Calculated properties

- K₂S₃O₆ (space group Pnma): r²SCAN bulk modulus K 19 GPa
- ordered Cs₀.₅Rb₀.₅Sc₃Hf₂N₆ (space group P2/m), (001) facet: r²SCAN workfunction 1.58 eV
- IrCu2Zn (space group C2/m), (131) surface: r²SCAN workfunction 4.99 eV
- HgSn(BO3)2 (space group R-3): r²SCAN+rVV10 conduction-band density of states effective mass 0.45 m_0, hole density-of-states effective mass 5.63 m_0, minimum CB to CB+1 separation ΔE_min around the CBM 3.32 eV, m*e along the lightest axis 0.39 m_0, maximum directional electron effective mass 0.65 m_0, energy separation between the CBM and the opposite-spin conduction band edge 0.00 eV
- HfSi₅N₈ (space group C2/m): HSE06 cell volume per atom 11.1 A^3/atom
- Sc₇SnN₇ (space group P4/mmm): GGA-PBEsol cell volume per atom 12.2 A^3/atom
- marcasite-type OsAs₂: HSE06 calculated band-gap energy 1.27 eV [measured: optical gap 0.9 eV (at 300 K, by optical reflection, on a polycrystal)]
- Hf₅C₄N (space group R3̄m): r²SCAN calculated density 12.84 g/cc, energy relative to competing phases 12 meV/atom, E_coh 8.00 eV per atom, electronic DOS g(EF) 0.15 per eV per atom